Simulation summary

According to r²SCAN, tetragonal As$_{3}$CsSiZn$_{2}$ in P4$_{2}$/mmc has a volume of 24.4 Å³ per atom.

According to r²SCAN, cubic Ir$_{6}$O$_{19}$Sr$_{4}$ in I23 has a volume of 13.8 Å³ per atom.

At the r²SCAN level, rhombohedral FeIn$_{2}$O$_{6}$Sn in R3 shows a volume of 12.2 Å³ per atom.

At the r²SCAN level, RbHgAlSe3 in P21/c shows a volume of 33.4 Å³ per atom.

According to r²SCAN+rVV10, rhombohedral Ag$_{2}$Ba$_{3}$ in R$\bar{3}$ has a volume of 39.9 Å³ per atom.

According to r²SCAN, tetragonal B$_{2}$CNi$_{2}$Zr in I4/mmm has a volume of 10.1 Å³ per atom.

At the r²SCAN+rVV10 level, orthorhombic C$_{8}$Cl$_{4}$Mo$_{2}$NO$_{2}$ in Cmmm shows a volume of 14.1 Å³ per atom.

At the r²SCAN+rVV10 level, hexagonal KSbSn in P6$_{3}$mc shows a volume of 35.9 Å³ per atom. Measurements on it find a volume of 35.89 Å³/atom (diffraction).

At the r²SCAN level, rhombohedral AgAlZn$_{2}$ in R$\bar{3}$m shows a volume of 15.5 Å³ per atom.

According to r²SCAN, TlSe-type GaInSe$_{2}$ has a volume of 26.1 Å³ per atom.

According to r²SCAN, trigonal Al$_{3}$GaZn$_{2}$ in P$\bar{3}$m1 has a volume of 15.7 Å³ per atom.

According to HSE06, LiCuSn2Te2Se in R3m has a volume of 25.9 Å³ per atom.

At the r²SCAN+D4 level, orthorhombic GaO$_{4}$V in C222$_{1}$ shows a volume of 16.3 Å³ per atom.

At the r²SCAN level, orthorhombic BaPbS$_{3}$ in Pnma shows a volume of 26.1 Å³ per atom.

According to r²SCAN, trigonal LaNiO$_{6}$Sb in P312 has a volume of 13.0 Å³ per atom.

According to r²SCAN, orthorhombic BCuS$_{2}$ in Pca2$_{1}$ has a volume of 14.1 Å³ per atom.